Simulation summary

crystal, space group, observed, theory, result
AgGaSe2, Cm, AgGaSe2 (I-42d): band gap 1.7 eV (optical absorption edge), DFT-HSE06, calculated energy band gap 0.0 eV
LiZrCoSi, P4̄3m, -, DFT-HSE06, net magnetization 0.2 Bohr magnetons per atom